Mg3Pt3In2 (P63/mcm) by r²SCAN -> unit-cell edge length a 7.874 Å, unit-cell edge length c 5.601 Å
K2PdS2 (Pbam) by HSE06 -> unit-cell edge length a 6.933 Å, cell parameter along the b axis 10.04 Å, unit-cell edge length c 3.545 Å, ρ_calc 3.349 g/cm3, average nearest-neighbour interatomic distance 2.734 Å, separation of the closest pair of atoms 2.367 Å
Sc6BiO12 (R-3) by r²SCAN -> unit-cell edge length a 9.409 Å, unit-cell edge length c 8.755 Å
ScRhAs (P31m), Si-on-As substitution (SiAs) (next to 6 Rh and 3 Sc), substituted fraction x = 1/9 by PBEsol -> unit-cell edge length a 6.582 Å, unit-cell edge length c 3.810 Å, ⟨d⟩ from the doped site to its 9 NNs 2.538 Å, change in average atomic volume -0.534 %
stannite Cu2ZnSnS4, Pd-on-Cu substitution (PdCu), substituted fraction x = 1/10 by r²SCAN -> unit-cell edge length a 5.405 Å, unit-cell edge length c 10.93 Å, ⟨d⟩ from the doped site to its 4 NNs 2.394 Å, change in average atomic volume 0.696 %
Rb2P3 (Fmmm) by r²SCAN -> unit-cell edge length a 9.015 Å, cell parameter along the b axis 9.693 Å, unit-cell edge length c 14.72 Å; vs experiment: a = 9.01, b = 9.641, c = 14.629 Å (diffraction, on the paper's own axes)
PtTe (R-3m), P-on-Pt substitution (PPt), substituted fraction x = 1/14 by r²SCAN+rVV10 -> unit-cell edge length a 3.969 Å, unit-cell edge length c 20.00 Å, ⟨d⟩ from the doped site to its 6 NNs 2.679 Å, change in average atomic volume -0.904 %
GeSi3C3Sn (P3m1) by r²SCAN -> unit-cell edge length a 3.382 Å, unit-cell edge length c 22.74 Å
Y2Fe3Al (P63/mmc) by r²SCAN -> unit-cell edge length a 5.296 Å, unit-cell edge length c 8.756 Å, ρ_calc 5.814 g/cm3, average nearest-neighbour interatomic distance 2.757 Å, separation of the closest pair of atoms 2.543 Å
8H-SiC (P63mc), O-on-C substitution (OC) (site 3 of 4), O doping level: 3.12% by r²SCAN -> unit-cell edge length a 3.084 Å, unit-cell edge length c 20.15 Å, ⟨d⟩ from the doped site to its 4 NNs 2.144 Å, change in average atomic volume 0.363 %
YHg3 (P63/mmc), Ag-on-Hg substitution (AgHg), substituted fraction x = 1/18 by r²SCAN -> unit-cell edge length a 6.619 Å, unit-cell edge length c 4.910 Å, ⟨d⟩ from the doped site to its 12 NNs 3.161 Å, change in average atomic volume -0.791 %
monoclinic Ba2TiO4 by r²SCAN -> unit-cell edge length a 6.149 Å, cell parameter along the b axis 7.682 Å, unit-cell edge length c 11.87 Å, angle between the a and c axes of the conventional cell 117.4 deg